crystal, space group, method, result, measured
Ga2Pd4LaCa2, #12, r²SCAN, theoretical Eg 0.00 eV, -
Ir2Mg3Ca2, #12, r²SCAN, electronic density of states N(EF) with SO coupling 0.41 per eV per atom; E_coh with spin-orbit coupling 3.50 eV per atom, -
URb2CsF6, #146, r2SCAN+U, magnitude of the U spin magnetic moment with spin-orbit coupling 2.36 Bohr magnetons; total spin mag. moment incl. SO coupling 2.90 μB per formula unit, -
Sc3CuGa2, P4/mmm, r²SCAN, enthalpy of formation -0.53 eV per atom, -
C6H19N7O4, P-1, r2SCAN+rVV10, volume per atom 8.8 Å³/atom, "volume = 9.58 Å³/atom (150 K, diffraction)"
Cr4AlAgS8, #216, r2SCAN shifted to the HSE06 gap, direct contribution to the absorption coefficient at 589 nm 0.00 per μm; theoretical maximum power conversion efficiency of a 0.5 μm thick solar cell from direct absorption 14.3 %, -
Cr4Mn2Ga3C3, C2/c, r²SCAN, distance between the nearest chromium and carbon atoms 1.97 Å; distance between the nearest manganese and carbon atoms 2.04 Å; distance between the nearest manganese and gallium atoms 2.62 Å, -
Al9PdBa, #194, r²SCAN, average net Bader charge per Ba atom 1.12 e; average net Bader charge per Pd atom -4.02 e; average net Bader charge per Al atom 0.32 e, -
Nb2TaB2, #127, r²SCAN, electronic DOS at the Fermi energy 0.26 per eV per atom, -
ordered Mg0.5Zn0.5Te, #26, r2SCAN+rVV10, average net Bader charge per Mg atom 1.60 e; average net Bader charge per Zn atom 0.63 e; average net Bader charge per Te atom -1.11 e, -
ZrSrSi3O9, #188, r²SCAN, "mh* (ab plane) 11 mₑ; c-axis hole mass mh,c 1.3 mₑ", -
PtNi2CoN, #123, r²SCAN, magnetic moment at the Co site 1.81 Bohr magnetons; magnetic moment at the Ni site 0.52 Bohr magnetons; magnetic moment at the Pt site 0.31 Bohr magnetons; magnetic moment at the N site 0.09 Bohr magnetons, -
CdBaK2P2, #26, r2SCAN+rVV10, distance to the convex hull 0.0 meV per atom; cohesive energy Ec 2.80 eV per atom; calculated density 3.82 g/cm3, -
ZnAu4Cu5, #12, r²SCAN, shear modulus G 36.2 GPa; elastic modulus 101 GPa; lateral contraction ratio ν 0.39; calculated density 13.7 g/cm3; bulk modulus B 154 GPa; elastic anisotropy index Aᵁ 1.2, -
In2ScYO6, #146, r²SCAN, second-order elastic constant C15 -6.5 GPa, -
HgSbF6, #132, r²SCAN, enthalpy of formation -2.13 eV per atom, -
RhS2O6F2, #2, r2SCAN+rVV10, Néel temperature 1.7 K; mean-field ordering temperature 3.3 K; Weiss constant θ -0.63 K, -
GaAu4Mg5, #123, r²SCAN, distance between the nearest magnesium and gold atoms 2.80 Å; distance between the nearest magnesium and gallium atoms 2.89 Å, -
Ag2RhCa3, #65, r²SCAN, average net Bader charge per Ca atom 1.31 e; average net Bader charge per Rh atom -1.73 e; average net Bader charge per Ag atom -1.10 e, -
Ru2ThSi2, #139, r²SCAN, unscreened Drude ħω_p 4.48 eV; smallest principal Drude plasma energy ħω_p 3.58 eV; lowest bulk plasmon energy 16.68 eV; solar energy absorption of an opaque layer 51 %; visible transmittance T_vis at a film thickness of 10 nm 28 %; width of the hyperbolic region 0.00 eV, -
C12H8AgF3N2O4S, #2, r2SCAN+rVV10, electron effective mass at 3° from [10−1] 3.5 mₑ; electron effective mass at 6° from [101] 33 mₑ, -
CuC4N10H10Cl2, #2, r2SCAN+rVV10, magnetisation μ0M 0.044 T, -
CmAuAl4Ge2, #166, r²SCAN, enthalpy of formation -0.48 eV per atom, -
CsLuP2O7, P21/c, r²SCAN, VB1–VB2 splitting 0.00 eV, -
IrRhMg4La2, #38, r²SCAN, volume-specific absorption cross-section σ_abs/V of a small sphere in H₂O (400–700 nm) 17 μm²/μm³; volume-specific absorption cross-section σ_abs/V of a small sphere in H₂O (700–1350 nm) 6.3 μm²/μm³, -
NH4CsF2, #62, r²SCAN, "hole effective mass along b 5.7 mₑ; hole eff. mass (a direction) 12 mₑ; c-axis hole mass mh,c 20 mₑ", -
Pt2MgCa2Ge3, #8, r²SCAN, interband part of Im ε(ω) at a photon energy of 3 eV 11; interband part of Im ε(ω) at a photon energy of 5 eV 7.6, -
CrO2 (chromium dioxide), #62, r2SCAN+U, Vzz at the Cr nucleus -4.63 ×10²¹ V/m²; asymmetry parameter of the electric field gradient at Cr 0.56; Cr quadrupolar coupling constant CQ (absolute value) 16.8 MHz; highest NQR transition frequency for Cr 8.82 MHz, -
Co2Ni2Pt7, P-1, r²SCAN, electronic density of states N(EF) with SO coupling 0.85 per eV per atom; E_coh with spin-orbit coupling 5.05 eV per atom, -
BiBaBSe4, #11, r2SCAN+rVV10, barium 5p occupation number per atom 6.0; occupied Ba 5p band centre relative to the VBM -12.85 eV; bismuth 6s occupation number per atom 2.0; occupied Bi 6s band centre relative to the VBM -10.24 eV; bismuth 6p occupation number per atom 2.2; boron 2p occupation number per atom 2.3, -
Rh4Mn3V, #47, r²SCAN, V 3d contribution to N(EF) in states per eV per V atom 1.02; Mn 3d contribution to N(EF) in states per eV per Mn atom 0.21; Rh 4d contribution to N(EF) in states per eV per Rh atom 0.31, -
ZnPt2Ce, #194, r²SCAN, "plasma frequency ωp 3.11 eV; vF,rms 2.20 ×10⁵ m/s; ρ0 × λ 15.8 ×10⁻¹⁶ Ω m²; ωp,min 2.50 eV; maximum Drude plasma frequency 3.37 eV; best-axis ρλ 13.5 ×10⁻¹⁶ Ω m²", -